scandium beryllium silicide ScBeSi (P4/nmm) | r²SCAN | r2SCAN resistivity of a square wire of width 8 nm at 300 K, including any spin-orbit correction: 42.5 μΩ·cm | r2SCAN Drude scattering time τ of electrons at 300 K, including any SOC correction: 9.1 fs | r2SCAN Ziman electron-phonon resistivity at 77 K, SOC-corrected where applicable: 3.21 μΩ·cm | Drude plasma energy at the r2SCAN level, with any correction for the spin-orbit interaction: 4.07 eV | (1/ρ)(dρ/dT) of the phonon-limited resistivity at 300 K in r2SCAN with any SOC correction: 0.416 % per K | r2SCAN electrical resistivity anisotropy ratio (max/min, including any SOC correction): 1.45
GeIrS₂ (P2₁/c) | r2SCANh | calculated bandgap energy: 0.69 eV
protactinium ruthenium boride PaRu₃B (Pm-3m), (211) slab | r²SCAN | surface energy: 2.72 J/m2
thallium magnesium telluride Tl₂Mg₃Te₄ (Ibam) | DD-r2SCANH with spin-orbit coupling | DD-r2SCANH minimum direct gap minus fundamental gap: 0.08 eV
diamond cubic Si (Fd-3m) | a model fitted to full electron-phonon transport (PBEsol, on bands fitted to HSE06's, with spin-orbit coupling) | optimal orientation-averaged p-type S²σ from a model fitted to full e-ph matrix elements: 56 μW/(cm K²)
ordered Zr₄B₆Se₀.₅S₀.₅ (P-6m2) | r²SCAN | magnetic moment per atom: 0.00 Bohr magnetons per atom
Cs₂NdIO₆ (Fm-3m) | r2SCAN+rVV10 | compression modulus: 117 GPa
(100)-oriented B20 PdGa surface | r²SCAN | surface energy: 1.18 J/m2
lanthanum tin selenide LaSnSe (P4/nmm) | r²SCAN | spectral bandwidth of optical hyperbolicity: 0.51 eV | metric chroma (C*): 5 | L*: 64 | CIELAB red–green component: 4 | b* color value (+ yellow, − blue): -3 | minimum plasma energy over polarizations: 1.40 eV
Rb4LiSn8TeI2BrCl16 (P1) | HSEsol | formation energy from the elements: -1.24 eV/atom
indium molybdenum oxide In₆MoO₁₂ (R-3) | HSE | calculated bandgap energy: 3.67 eV
intermetallic Ca₈Pd (Fm-3m) | r²SCAN | volume per atom: 39.7 A^3/atom
Ba₁₆GeO₁₇ (P2₁/m) | r2SCAN+rVV10 | volume per atom: 21.0 A^3/atom
4Hb-TaS2 (P63/mmc) | rev-vdW-DF2 | volume per atom: 19.0 A^3/atom; vs experimental value: TaS2 (Fmm2): volume = 35.06 Å³/atom (diffraction)
intermetallic GdFeNi₂ (R-3m) | r²SCAN | volume per atom: 15.0 A^3/atom
intermetallic Li₃Hg₅Bi (P-62m) | GGA-PBEsol | density: 10.75 g/cm^3 | energy relative to competing phases: 44 meV atom⁻¹ | density of states at the Fermi energy: 0.27 per eV per atom
intermetallic Cu₄Cd₂Zn (R-3) | a learned potential, Reuss's bound at 300 K, on a structure that the potential relaxed and DFT didn't | Reuss bulk modulus at 300 K from a machine-learning interatomic potential: 96.5 GPa
CaNiBN (P4/nmm), spin-orbit: if heavy | isotropic Eliashberg theory in r2SCAN | superconducting transition temperature from isotropic Eliashberg theory: 0.3 K; vs experimental value: superconducting temperature = 2.2 K (synthesized at high pressure)
delafossite-type CuTaN₂ | r²SCAN | formation energy from the elements: -0.70 eV/atom
CaZn₂Ti₂Nb₂O₁₂ (R-3) | HSE | magnetic moment per atom: 0.00 Bohr magnetons per atom
face-centered cubic Ir | r²SCAN | modulus of rigidity: 240 GPa | Young's modulus E: 594 GPa; vs experimental value: shear modulus = 214 GPa, Young's modulus = 524 GPa (fcc)
LiBiGeS₄ (P4/nnc) | r2SCAN+rVV10 | compression modulus: 22 GPa
titanium iron aluminum silicide Ti₂Fe₇Al₂Si (Immm), (100) slab | r²SCAN | surface energy: 2.21 J/m2
LiYMgWN4 (Pc) | DD-r2SCANH with spin-orbit coupling | calculated bandgap energy: 4.71 eV